## monoclinic SnSi₅C₆ [C2, #5], +1.6% (100) biaxial strain
PBEsol results
hole effective mass m_h* harmonically averaged over directions: 0.484 m0
strain energy: 8.656 meV per atom
mean in-plane stress (negative in compression): 7.674 GPa

## Pt2CuIn [P4/mmm]
PBEsol results
E_form: -0.37 eV per atom

## beta-FeB, FM spin arrangement
revPBE results
net spin moment: 0.67 Bohr magnetons per atom
experimental value: FeB (Pnma): saturation moment per atom = 0.56 μB (extrapolated to 0 K)

## Na4CuPdF8 [P-1], -1.2% biaxial strain in the (001) plane
r²SCAN results
distance from F to its farthest first-shell neighbor: 1.993 Å
relative change in the (001) interplanar spacing: 1.403 %

## tetragonal BaLaMn₂Sb₄ [I4mm, #107]
SevenNet-0 (machine-learned potential) results
remark: without LO-TO splitting
highest Γ-point phonon frequency: 155 cm-1

## tetragonal InAlO₃ [I4/mcm, #140]
PBE results
remark: doubtful: it includes the strain energy of another functional's geometry
E_form: -2.04 eV per atom

## hexagonal La2O3 [P-3m1], +2.25% shear strain between [1-100] and [11-20]
PBEsol results
computed E_g (direct): 3.872 eV
experimental value: La2O3 (C-form, Ia-3): optical gap = 5.6 eV (film, onset of strong absorption, UV absorption edge)

## CrNiBr₆, freestanding sheet
PBEsol results
work function: 5.99 eV

## monoclinic ZrTiNi₂Si₄ [Pm, #6], +4.5% (010) biaxial strain
LDA results
DOS within ~0.2 eV of E_F: 0.367 states/eV per atom
strain energy: 37.27 meV per atom
mean in-plane stress (negative in compression): 9.206 GPa

## alpha-quartz SiO2 [P3221], +2% uniaxial strain along [11-20], other dimensions held
HSE06@PBE results
computed E_g (direct): 7.904 eV
experimental value: unstrained SiO2 (P42/mnm): optical gap = 8.75 eV (single crystal, 290 K, optical absorption threshold)

## trigonal PbSi₅C₆ [P3m1, #156], +1.6% (101̄0) biaxial strain
PET-MAD-S 1.6 (machine-learned potential) results
strain energy: 8.185 meV per atom
mean in-plane stress (negative in compression): 6.716 GPa

## TlKMnF4 [I4mm]
HSE06 results
net spin moment: 0.71 Bohr magnetons per atom

## monoclinic In₄P₂AsSb [Cm, #8]
PBEsol results
Voigt–Reuss–Hill shear modulus: 26.34 GPa
Hill-averaged Young's modulus: 68.30 GPa
Poisson's ratio (Hill): 0.296
Vickers hardness (empirical model): 3.978 GPa
polycrystalline P-wave velocity: 4.154 km s⁻¹
shear sound speed (polycrystalline): 2.235 km s⁻¹

## hexagonal TaNbCN [P6̄, #174], +2% uniaxial strain parallel to [0001]
WC results
computed bandgap: 0.00 eV

## cubic CoAl₃ [Pm3̄m, #221], -1.2% uniaxial strain parallel to [111]
SCAN results
remark: doubtful
mean carrier speed at the Fermi energy: 5.956 10⁵ m/s

## WMoSe2Te2 [P3m1]
optB88-vdW results
V/N: 24.2 Å³/atom

## monoclinic LuScSi₂Se₇ [C2, #5], at 8 GPa
TPSS results
V/N: 22.5 Å³/atom

## trigonal KAlMo₂O₈ [P3̄m1, #164], at 6 GPa
PBEsol results
lattice constant a: 5.456 Å
c-axis length: 6.498 Å
density ρ: 3.826 g/cm³
average nearest-neighbor distance: 1.831 Å
shortest Mo–neighbor distance in the first coordination shell: 1.733 Å
distance from Mo to its farthest first-shell neighbor: 1.764 Å
experimental value: KAlMo2O8 (P-3m1) at ambient pressure: a = 5.545, c = 7.07 Å (X-ray diffraction), density = 3.4 g/cm³ (X-ray density)

## monoclinic ordered Sn₀.₅Ge₀.₅Te [C2/m, #12], ordered variant in R3̄m
HSE06 results
computed bandgap: 0.36 eV

## rhombohedral Mg₂SnGeO₆ [R3, #146], +2% uniaxial strain parallel to [112̄0]
PBE results
remark: doubtful
hole effective mass m_h* harmonically averaged over directions: 1.932 m0

## Ga4AlP2Sb3 [R3m]
PBE results
E_form: -0.20 eV per atom

## tetragonal NaSb [P4/mmm, #123]
PBE results
V/N: 26.4 Å³/atom
experimental value: NaSb (P21/c): volume = 29.80 Å³/atom (diffraction)

## orthorhombic ordered Hf₀.₂₅Zr₀.₇₅O₂ [Pmm2, #25], (100) plane strained biaxially by +2.4%, remaining dimensions unchanged
r²SCAN results
average nearest-neighbor distance: 2.068 Å
shortest Hf–neighbor distance in the first coordination shell: 2.051 Å
distance from Hf to its farthest first-shell neighbor: 2.070 Å

## rhombohedral Li₂MnNb₃O₈ [R3m, #160]
r²SCAN results
net spin moment: 0.14 Bohr magnetons per atom